## Cr2CP2 in R-3m, rhombohedral
HSE06+D3(BJ) results
calculated E_gap: 0.0 eV

## copper indium sulfide (CuInS2) in R3m, rhombohedral
LDA results
calculated E_gap: 0.0 eV
experiment: CuInS2 (I-42d): band gap 1.5 eV (optical absorption and thermoreflectance)

## CdZn2SeTe2 in P2, monoclinic, +1.2% uniaxial strain parallel to [010]
DD-PBE0 results
calculated E_gap: 0.7 eV

## Mo2PtNi intermetallic in I4/mmm, tetragonal
HISS+SOC results
calculated E_gap: 0.0 eV

## Sn2CSi in R3m
r²SCAN+rVV10 results
calculated E_gap: 0.0 eV

## HfMoGe in Pnma, +1% uniaxial strain along [010]
HISS results
calculated E_gap: 0.0 eV

## 2H delafossite YCuO2, +0.8% uniaxial strain parallel to [0001]
GGA-PBEsol results
calculated E_gap: 2.7 eV
experiment: unstrained YCuO2 (phase not stated): optical gap 3.5 eV

## Hf4NiZn intermetallic in Cmmm, orthorhombic, with the lattice vectors of Hf4PdZn
HSE results
calculated E_gap: 0.0 eV

## AgGa2AsSe2 in I-4m2
PBE0 results
calculated E_gap: 1.5 eV

## SbGaSe2Te in Cm, monoclinic
HSE12 results
calculated E_gap: 0.5 eV

## ordered Ge0.25Si0.75O2 in P-4, tetragonal
r²SCAN-L results
calculated E_gap: 5.5 eV

## BNbO4 in I-4, tetragonal, with the lattice vectors of BVO4
HSE results
calculated E_gap: 6.0 eV

## MgCd2S2Se in Imm2
WC results
calculated E_gap: 1.3 eV

## Ta2RuCu intermetallic in Cmmm, orthorhombic
GGA-PBEsol results
calculated E_gap: 0.0 eV

## Ta3IrGa5 intermetallic in P-62m, hexagonal
HSE results
calculated E_gap: 0.0 eV

## CoPtW2P4 in P-3m1
HSE results
calculated E_gap: 0.0 eV